Computed values

Task: estimate the r2SCAN+rVV10 result for Ba2HOCl (space group Cmme).
Answer: magnetic moment per atom 0.00 μ_B/atom

Task: estimate the r2SCANh result for Cl5 Nb1 Rb2 S1 (space group Cm).
Answer: magnetic moment per atom 0.00 μ_B/atom

Task: estimate the DFT (PBE) result for CrSI (space group P42/mmc).
Answer: magnetic moment per atom 1.00 μ_B/atom

Q: What does r2SCAN meta-GGA give for I5 In1 Si1 (space group P2₁/m)?
A: The magnetic moment per atom is 0.00 μ_B/atom.

Q: What does r2SCAN0 give for CdSnF6 (space group R-3)?
A: The magnetic moment per atom is 0.00 μ_B/atom.

Q: What does DFT (PBE) give for Gd2Be2O5 (space group Cc)?
A: The magnetic moment per atom is 0.00 μ_B/atom.

Task: estimate the r2SCAN+U+rVV10 result for RbNaMn2O4 (space group C2/m).
Answer: magnetic moment per atom 0.00 μ_B/atom

Q: What does r2SCAN+U give for F12 K2 Ti3 (space group I4mm)?
A: The magnetic moment per atom is 0.00 μ_B/atom.

Q: What does DFT (PBE) give for Ga1 Mn1 Y1 (space group P4/nmm)?
A: The magnetic moment per atom is 0.00 μ_B/atom.

Q: What does r2SCAN meta-GGA give for Cu4 La3 Pb4 (space group Immm)?
A: The magnetic moment per atom is 0.00 μ_B/atom.

Task: estimate the r2SCAN+rVV10 result for F4 Ga2 O10 S3 (space group Cm).
Answer: magnetic moment per atom 0.00 μ_B/atom

Task: estimate the r2SCAN meta-GGA result for SrGaGe2 (space group P-3m1).
Answer: magnetic moment per atom 0.00 μ_B/atom

Q: What does r2SCAN+rVV10 give for Na2 S3 Sn1 (space group Cmc2₁)?
A: The magnetic moment per atom is 0.00 μ_B/atom.

Task: estimate the r2SCAN meta-GGA result for Cu1 F6 In1 (space group Pnn2).
Answer: magnetic moment per atom 0.00 μ_B/atom

Task: estimate the r2SCAN+U+rVV10 result for sodium manganese trichloride (space group R3̄) (remark: the magnetic order is undecided).
Answer: magnetic moment per atom 0.00 μ_B/atom

Task: estimate the r2SCANh result for As1 P3 Si2 Zn2 (space group Pc).
Answer: magnetic moment per atom 0.00 μ_B/atom

Q: What does r2SCAN meta-GGA give for Bi1 Pb1 Sb1 Te4 (space group R3̄m)?
A: The magnetic moment per atom is 0.00 μ_B/atom.

Task: estimate the r2SCAN meta-GGA result for Cu1 La1 Zn3 (space group Cmcm).
Answer: magnetic moment per atom 0.00 μ_B/atom

Q: What does HSE06 hybrid DFT give for Ba1 Pt1 Te2 (space group Cmcm)?
A: The magnetic moment per atom is 0.00 μ_B/atom.

Q: What does r2SCAN+rVV10 give for CsAlGe3O8 (space group P42/m)?
A: The magnetic moment per atom is 0.00 μ_B/atom.

Q: What does r2SCAN meta-GGA give for rhodium vanadate (space group C2/m) (remark: the magnetic order is undecided)?
A: The magnetic moment per atom is 0.03 μ_B/atom.

When FeGaO3 (orthorhombic Pc2_1n, Pna21) is measured, the saturation moment per atom is 0.09 μB (ceramic, 5 K, vibrating sample magnetometry).
Task: estimate the r2SCAN+U result for gallium ferrite (space group R3m).
Answer: magnetic moment per atom 0.00 μ_B/atom

Task: estimate the r2SCAN+U result for chromium tantalate (space group I4₁md).
Answer: magnetic moment per atom 0.00 μ_B/atom

Q: What does r2SCAN+rVV10 give for Al1 H1 Se1 (space group P3m1)?
A: The magnetic moment per atom is 0.00 μ_B/atom.